Calculated properties

* fcc zinc: RPBE (remark: doubtful: the pseudopotential, basis or grid may have caused an error) compression modulus 90 GPa; vs experimental value: Zn (P63/mmc): bulk modulus 68.3 GPa (single crystal, 295 K)
* HfZrSnSe2S4, sheet: r2SCAN (remark: doubtful) VBM depth below vacuum 6.36 eV
* Hg3S2Te (C2, #5), substitutional Br on the S site (Br(S)), sublattice concentration 1/8: LDA (remark: doubtful: it includes the strain energy of another functional's geometry) substitutional energy 0.12 eV
* CoC2N2S2 (C2/m, #12), 2D sheet, 1 ML: rVV10 maximum site-projected spin moment 0.752 Bohr magnetons
* α-cristobalite silica: PBEsol volume 14.6 Å^3/atom; vs experimental value: volume 14.11 Å³/atom (10 K, diffraction)
* delta-hafnium nitride, (001) face, thickness t = 13.5 Å: MACE-MPA-0 (machine-learned potential) surface energy σ 1.38 J/m^2
* ScInGa2O6 (R3, #146), neutral Ga vacancy (V(Ga)) (site 1 of 2), 40-atom supercell: PBEsol cell spin magnetic moment 2.999 Bohr magnetons, maximum site-projected spin moment 0.339 Bohr magnetons
* rutile hafnium oxide (P42/mnm, #136), neutral O vacancy (V(O)), supercell of 24 atoms, under oxygen-rich conditions: PBE (remark: doubtful: it includes the strain energy of another functional's geometry) formation energy E_f 6.95 eV
* Zn2SO (P4/mmm, #123), (110) face, thickness t = 9.5 Å: PBEsol VBM depth below vacuum 5.46 eV
* WMo (Cmmm): PBE volume 16.0 Å^3/atom
* CdSnSeTe (R3m, #160), (11-20) face, thickness t = 4.3 Å: PBEsol calculated band-gap energy 1.41 eV
* NaAgTa2S6 (C2/m, #12), substitutional W on the Ta site (W(Ta)), sublattice concentration 1/6: LAK cell spin magnetic moment 1 Bohr magnetons, maximum site-projected spin moment 0.755 Bohr magnetons
* lutetium nitride (I4/mmm, #139), substitutional Hf on the Lu site (Hf(Lu)), doped with 25% hafnium and biaxially strained by -0.8% in the (001) plane: PBEsol cell length a 3.296 Å, c-axis length 4.619 Å, average bond length at the dopant site (6 nearest neighbors) 2.299 Å, atomic volume change ΔΩ/Ω0 -2.016 %
* InAl2Sb3 (P3m1, #156), (11-20) face, thickness t = 6.7 Å: PBEsol+D3 CBM depth below vacuum 4.58 eV
* CoNiSi4 (Pmmn, #59), (100) face, thickness t = 5.7 Å: LDA workfunction 5.14 eV
* GeSb2Se2Te2 (R3m, #160): vdW-DF-C09 (remark: doubtful: the gap is so narrow that the bands may be crossed or inverted) calculated lowest direct bandgap 0.107 eV
* GaAl5N6 (Cm, #8): PBE cell length a 11.49 Å, b 3.144 Å, c-axis length 7.433 Å
* Hf3ZrSSe7 (Cm, #8): PET-MAD-S 1.6+D3(BJ) (machine-learned potential) volume 24.9 Å^3/atom
* ZrTiSnSiO8 (I-4m2, #119): PBE density ρ 4.834 g/cm3, mean distance to the closest neighbouring atom 1.847 Å, cell length a 6.699 Å, c-axis length 6.335 Å, mean bond length at the Zr site for 4-fold coordination 2.091 Å, mean bond length at the Ti site for 4-fold coordination 2.121 Å
* Ga2Al2SiO8 (Cm), N substituting for O (next to 2 Al and 1 Si), 12.5% N: r2SCAN cell spin magnetic moment 1 Bohr magnetons, maximum site-projected spin moment 0.572 Bohr magnetons
* MgAu2SiS4 (Pmn21, #31), 2D sheet, layer count 2: HSE06@PBE (remark: doubtful: the step to a band edge, which was taken from another method's bands, may not hold here) calculated band-gap energy 2.67 eV
* nickel, (0001) slab, thickness of about 8 Å, with substitution of the outermost Ni by Fe: PBE workfunction 5.26 eV
* YAl2Ge2 (P-3m1, #164), substitutional Bi on the Ge site (Bi(Ge)), sublattice concentration 1/12: r2SCAN electronic DOS in a window of about ±0.4 eV centered on the Fermi energy 0.311 states/eV per atom
* magnesium orthosilicate (P-3m1, #164), substitutional N on the O site (N(O)) (site 1 of 2), sublattice concentration 1/24: r²SCAN+D4 substitutional energy 6.12 eV